With HSE06, we obtain for Fe3Al2Si3 in P-1 a calculated band gap of 1.1 eV. Experimentally, it has a band gap of 0.18 eV (polycrystal, Arrhenius plot of resistivity).

With HSE06, we obtain for Ta3V2S8 in C2/m, no. 12 a calculated band gap of 0.0 eV.

With SG4, we obtain for the (0 1 0) surface plane of Rh2B in Pnma, no. 62 (7.5 Å slab) a calculated band gap of 0.0 eV.

With rMS-RPBEl, we obtain for a film with its surfaces parallel to the (111) planes of VPd3 (about 11 Å thick, with platinum in place of the outermost palladium) a calculated band gap of 0.0 eV.

With mBEEF, we obtain for the (11-20) surface plane of CsRbY2Se4 in P-6m2, no. 187 (8.4 Å slab) a calculated band gap of 2.7 eV.

With vdW-DF-cx, we obtain for a film with its surfaces parallel to the (101) planes of Ti3Mo2Zn (approx. thickness: 9 Å, orientation: {310} (parent cubic basis), substitution: Nb for outermost Ti) a calculated band gap of 0.0 eV.

Calculations on the (001) surface of Co4Ni in Immm (6.1 Å film) with PBEsol+DMFT yield a calculated band gap of 0.0 eV.

With r2SCAN-L, we obtain for Pt2PTe3 in P-3m1, no. 164 a calculated band gap of 0.0 eV.

Calculations on the (0 1 0) surface plane of InAl2As3 in Cc, no. 9 (6.2 Å slab) with AM05 yield a calculated band gap of 0.6 eV.

Calculations on the (110) surface of Mo3Cr4 in I4/mmm (10.5 Å film) with HSE06 yield a calculated band gap of 0.0 eV.

Calculations on the (101) surface of IrIn2 in I4/mcm (6.4 Å film) with PBEsol yield a calculated band gap of 0.0 eV.

Calculations on the (1 0 0) surface plane of K3H2F in Immm, no. 71 (9.7 Å slab) with LDA yield a calculated band gap of 2.8 eV.

Calculations on Ba2UCuO6 in I4/m, no. 87 with HSE06 yield a calculated band gap of 3.1 eV.

With PBEsol, we obtain for K4CuAgSb2 in C2/m, no. 12 a calculated band gap of 1.1 eV.

Calculations on beta-gallium sesquiselenide with WC yield a calculated band gap of 1.0 eV. Measurements on it find a band gap of 1.98 eV (β, 300 K, electrical).

With HISS, we obtain for the (1 0 0) surface plane of BaAgSi in Immm, no. 71 (8.9 Å slab) a calculated band gap of 0.0 eV.

With HSE06, we obtain for MgZnTe2 in Pmn2_1, no. 31 a calculated band gap of 2.6 eV.

Calculations on RhAu4 in I4/m, no. 87 with HSE06 yield a calculated band gap of 0.0 eV.

With HSE06, we obtain for the (100) surface of CdZn3O4 in I-42m (11.7 Å film) a calculated band gap of 1.4 eV. When CdZn3O4 (alloy, P63mc) is measured, the band gap is 2.46 eV (film, near-band-edge luminescence).

With HSE06, we obtain for a film with its surfaces parallel to the (10-10) planes of Ca2Au6Sb (film thickness ~11 Å, plane indexed on the ordered lattice, Pt replacing the outermost Au atoms) a calculated band gap of 0.0 eV.

Calculations on the (11-20) surface plane of InAlPSb in P3m1, no. 156 (8.5 Å slab) with HISS yield a calculated band gap of 1.9 eV.

With HSEsol, we obtain for the (1 0 0) surface plane of RbLiCl2 in Cmcm, no. 63 (6.1 Å slab) a calculated band gap of 5.6 eV.

Calculations on the (1 1 0) surface plane of Rh2NiAl in Fm-3m, no. 225 (4.2 Å slab) with HSE06 yield a calculated band gap of 0.0 eV.

With HSE12s, we obtain for a nanosheet of TaSe2H in R3m, no. 160 (1 layer thick) a calculated band gap of 3.2 eV.